Calculated properties

formula, symmetry, case, method, remark, result, experiment
Si₇Ge, "P4̄3m, #215", "neutral Vac_Ge, 32-atom supercell, Si-rich conditions", vdW-DF-cx, doubtful: it includes the strain energy of another functional's geometry, defect formation energy 3.81 eV, -
LiMg2Pt, Fm-3m, "neutral Pt vacancy, 32-atom cell, from the pure elements", PBEsol, -, defect formation energy 2.74 eV, -
Hg₂SSe, "P6₃mc, #186", -, Stillinger-Weber (force field), -, shear modulus (Hill average) 21.30 GPa; Young's modulus (Hill average) 57.09 GPa; elastic constant C11 89.76 GPa; elastic constant C12 46.87 GPa; elastic constant C13 42.13 GPa; elastic constant C33 93.58 GPa, -
SnGeSb4S3Te5, Pm, -, LDA, doubtful: it includes the strain energy of another functional's geometry, energy of formation -0.15 eV per atom, -
theta-Al₂O₃, "C2/m, #12", "neutral Vac_Al (6-fold site), 30-atom simulation cell", PBE+D3, -, net spin moment of the cell 3 μB; largest spin moment on one atom 0.538 μB, -
HfGeO4, C2/c, "neutral Hf vacancy, 24-atom cell, from the pure elements", r²SCAN, -, defect formation energy 16.99 eV, -
HfZr2N3, C2/m, "(100) surface, 13.7 Å film", PBE, -, mean distance to the nearest neighbour 2.222 Å; distance between the film's outermost nuclei 11.59 Å; shortest distance between two atoms 2.132 Å, -
(110) L10 NiFe surface, -, 10.7 Å thin film, PBEsol, doubtful: it includes the strain energy of another functional's geometry, surface energy 2.75 J/m², -
B20 FeSi, -, -, rev-vdW-DF2, doubtful: the gap is so narrow that the bands may be crossed or inverted, theoretical band gap 0.14 eV, "band gap 0.06 eV (ε, B20)"
SiGeO₄, "Pnc2, #30", "vanadium at the germanium position, 1 out of 4", PBE, doubtful, substitution energy -2.01 eV, -
Ge₂Sb₄SeTe₇, "P1, #1", "Bi_Sb (site 3 of 4), 1 out of 8", SevenNet-l3i5 (machine-learned potential), doubtful: it includes the strain energy of another functional's geometry, substitution energy -0.23 eV, -
Cr2F3Cl3, -, "Co substituting for Cr in a sheet, 25% Co", PBEsol, doubtful, work function 6.42 eV, -
Ge₃Si₂, "R3̄m, #166", "neutral Ge_Si (next to 4 Ge), 30-atom supercell, Ge-rich conditions", LDA, doubtful: it includes the strain energy of another functional's geometry, defect formation energy -0.01 eV, -
BaSrHf2O6, I-42m, "(100) surface, 8.8 Å film", vdW-DF-C09, -, electron affinity 2.10 eV, -
W₂SSe₃, "P3m1, #156", "neutral W_Se (site 3 of 3), 24-atom supercell, elemental reference states", SevenNet-l3i5 (machine-learned potential), doubtful: it includes the strain energy of another functional's geometry, defect formation energy 5.91 eV, -
3R-NbS₂, -, "2D form, 2-layer stack", optB88-vdW, -, density of states within about 0.2 eV of the Fermi level 0.897 states/eV per atom, -
Hf₃WAl₂C₂, "P3m1, #156", "Si_C (next to 3 Hf and 3 W), 1 out of 8", r2SCAN+rVV10, -, density of states within about 0.4 eV of the Fermi level 0.307 states/eV per atom, -
(010) Al₄PAs₃ surface, "Cm, #8", 10.0 Å thin film, PBE, -, mean distance to the nearest neighbour 2.412 Å; distance between the film's outermost nuclei 8.557 Å; shortest distance between two atoms 2.335 Å, -
(100) In₂BP₂As surface, "I4̄m2, #119", 7.6 Å thin film, r²SCAN, -, work function 4.65 eV, -
Si₆C₅Ge, "P1, #1", "Sb_Ge, 1 out of 4", PBEsol, -, lattice constant a 3.127 Å; lattice constant b 6.525 Å; lattice constant c 7.274 Å; mean distance from the doped site to its 4 nearest neighbours 2.417 Å; change in volume per atom 0.929 %, -
Ge₂N₂O, "Cmc2₁, #36", -, MACE-MPA-0 (machine-learned potential), -, volume 14.2 Å³ per atom, volume 13.68 Å³/atom (diffraction)
In₄GaSb₂As₃, "Cm, #8", -, SevenNet-0 (machine-learned potential), -, shear modulus (Hill average) 15.31 GPa; Young's modulus (Hill average) 40.94 GPa; highest zone-centre vibration of the computed cell 202.5 cm⁻¹; energy of mixing from In4GaAs5 and In4GaSb5 in the Imm2 structure 7.973 meV/atom; Poisson's ratio (Hill average) 0.337; Vickers hardness (empirical estimate) 2.312 GPa, -
HfZrS₂Se₂, "Cm, #8", "2D form, 3-layer stack", LDA, doubtful, electron affinity 5.57 eV, -
HfZr₂Se₆, "P3̄1m, #162", "2D form, 1 ML", LDA, -, electron affinity 5.41 eV, -
(010) SnSiO₄ surface, "Cmmm, #65", 6.5 Å thin film, HSE06@PBE, -, electron affinity 5.72 eV, -
Si₂GeSn, "Cm, #8", "neutral Si_Sn (site 2 of 3), 36-atom supercell, elemental reference states", revTPSS, doubtful: it includes the strain energy of another functional's geometry, defect formation energy 0.00 eV, -
pyrite-type PdSe₂, -, -, PBEsol, doubtful: it includes the strain energy of another functional's geometry, energy of formation -0.27 eV per atom, -
LuAlTa₂O₈, "Immm, #71", -, PW91, -, mean electron mass 0.99 electron masses, -
GaAl2, C2/m, "(100) surface, 14.1 Å film", PBEsol, -, work function 4.18 eV, -
Tl₃Cl₂I, "P6̄m2, #187", "neutral Vac_Tl (7-fold site), 24-atom simulation cell", PBE, -, mean outward shift of the defect site's first shell of neighbours 0.000 Å; largest shift of a host atom 0.591 Å, -
WMoSe3S, -, sheet, PBE, -, lattice constant a 3.287 Å; lattice constant b 5.686 Å; mean distance to the nearest neighbour 2.477 Å; height between the outermost atoms 3.401 Å; mean distance from S to its 3 nearest neighbours 2.417 Å, -
(112̄0) wurtzite AgBr surface, "P6₃mc, #186", 4.4 Å thin film, PBE, doubtful: it includes the strain energy of another functional's geometry, surface energy 0.06 J/m², -